First-principles data

Q: What does PET-OMat-S+D3(BJ) (machine-learned potential) give for CdGa4Bi4Te (space group R3m) (remark: without LO-TO splitting)?
A: The highest optical phonon frequency at Γ is 191 1/cm.

Q: What does PET-MAD-S 1.6 (machine-learned potential) give for Zn$_2$MgSe$_3$ (space group P6$_3$mc, no. 186)?
A: The enthalpy of formation is -1.06 eV per atom.

Task: estimate the PBEsol result for BaTa2O6 (space group P-31m) (remark: doubtful).
Answer: electron band mass 1.89 m_e

Task: estimate the r2SCAN result for ordered Hg$_{0.2}$Zn$_{0.8}$S (space group I$\bar{4}$, no. 82).
Answer: calculated E$_g$ (direct) 1.903 eV

Q: What does HSE06 give for Ni2CuIn (space group P4/mmm) (remark: doubtful: it includes the strain energy of another functional's geometry)?
A: The enthalpy of formation is -0.09 eV per atom.

Q: What does PET-OMAD-S (machine-learned potential) give for Cu3Au-type Cu$_3$Pd (external pressure of 3 GPa)?
A: The cell volume per atom is 12.0 A^3/atom.
As measured, Cu3Pd (Pm-3m) at ambient pressure has a volume of 12.56 Å³/atom (diffraction).

Task: estimate the PET-OMat-S (machine-learned potential) result for Ni$_5$Mo (space group P$\bar{6}$2m, no. 189).
Answer: stiffness matrix element C44 63.50 GPa, ν$_{VRH}$ 0.334, longitudinal acoustic velocity (polycrystalline average) 5.865 km/s, transverse elastic wave velocity in the polycrystal 2.930 km/s and elastic-constant Debye temperature T$_D$ 433.9 K

Task: estimate the PBEsol result for SiGe (space group P21) (-2% uniaxial strain along [100]).
Answer: cell volume per atom 18.8 A^3/atom

Q: What does HSE06 give for LiO$_4$Cl (space group I$\bar{4}$2m, no. 121) (remark: doubtful: it relaxed to a cell whose proportions differ from the given one's by over 8%)?
A: The cell volume per atom is 12.6 A^3/atom.
Experimentally, LiO4Cl (Pnma) has a volume of 11.91 Å³/atom (173 K, diffraction).

Q: What does r2SCAN-L give for PtV$_2$C (space group R3m, no. 160)?
A: The density of states N(E) averaged over approximately E$_F$ ± 0.2 eV is 0.748 states/eV per atom and the Fermi velocity averaged over the Fermi surface is 2.853 10⁵ m/s.

Q: What does mBJ give for wurtzite H$_4$NF (external pressure of 9 GPa)?
A: The calculated E$_{gap}$ is 11.62 eV.

Task: estimate the PBEsol on HSE06 bands + SOC result for ScInN2 (space group R-3m) (+2.4% biaxial strain in the (0001) plane) (remark: doubtful).
Answer: 300 K electron mobility averaged over x, y and z 789.0 cm² V⁻¹ s⁻¹, average electron mobility μ$_e$ parallel to the strain plane at room temperature 750.5 cm² V⁻¹ s⁻¹, electron mobility μ$_e$ normal to the strain plane at room temperature 865.9 cm² V⁻¹ s⁻¹, μ$_p$ at room temperature (isotropic average) 77.02 cm² V⁻¹ s⁻¹, ⟨μ$_h$⟩ in the strained plane (300 K) 55.44 cm² V⁻¹ s⁻¹ and hole mobility perpendicular to the strained plane at room temperature 120.2 cm² V⁻¹ s⁻¹

Q: What does PET-OMAD-S (machine-learned potential) give for SnLiCa (space group I4/mmm, no. 139)?
A: The enthalpy of formation is -0.52 eV per atom.

Task: estimate the SG4 result for Mg5ZnTe6 (space group P-31m) (+2% uniaxial strain along [0001], other dimensions held) (remark: without LO-TO splitting).
Answer: highest optical phonon frequency at Γ 280 1/cm

Task: estimate the HSE06 result for In3Al2N2P3 (space group R3m) (-1.2% uniaxial strain along [1-100]).
Answer: cell volume per atom 19.1 A^3/atom

Task: estimate the r2SCAN result for Pb$_2$NiRhCa (space group I$\bar{4}$m2, no. 119).
Answer: density of states N(E) averaged over approximately E$_F$ ± 0.2 eV 0.660 states/eV per atom